Ag2TaAsO6 [P-1, #2], on the lattice of Ag2VAsO6
functional: PBEsol
lowest optical-branch frequency at the BZ center (negative for an imaginary mode): 26.92 1/cm
⟨ε∞⟩: 4.825
static refractive index n(0) averaged over directions: 2.197

LaInGe [C2/m]
functional: r2SCAN
EPC constant λ: 0.394
electron mean free path at 300 K: 7.028 nm

LiPbP [P4/nmm, #129]
functional: PET-OMAD-S+D3(BJ) (machine-learned potential)
lowest optical-branch frequency at the BZ center (negative for an imaginary mode): 57.21 1/cm
mean phonon thermal conductivity κph at a temperature of 300 K: 1.978 W/(m·K)
in-plane (⊥ c) lattice thermal conductivity at 300 K: 2.097 W/(m·K)
lattice contribution to the c-axis thermal conductivity at 300 K: 1.742 W/(m·K)
κl,avg (300 K, no isotope scattering): 1.986 W/(m·K)

MgV2Rh3 [P4/mmm, #123]
functional: r2SCAN
average volume per atom: 14.0 A^3/atom

La2Se3 [P-3m1, #164]
functional: PBEsol
lowest optical-branch frequency at the BZ center (negative for an imaginary mode): 67.97 1/cm
⟨ε∞⟩: 8.502
static refractive index n(0) averaged over directions: 2.916
optical anisotropy Δn (ne − no): -0.013

K2InBiI5Br [P1, #1]
functional: r2SCAN
effective mass of electrons: 0.46 m_e

La2SbO2 [I4/mmm, #139]
functional: HSE06
density of electronic states g(E) within roughly 0.2 eV on either side of the Fermi level: 0.145 states/eV per atom

CuAl2-type AgIn2, -1% biaxial strain in the (001) plane
functional: PET-MAD-S 1.6 (machine-learned potential)
average volume per atom: 22.3 A^3/atom
measured: unstrained AgIn2 (I4/mcm): volume 22.17 Å³/atom (diffraction)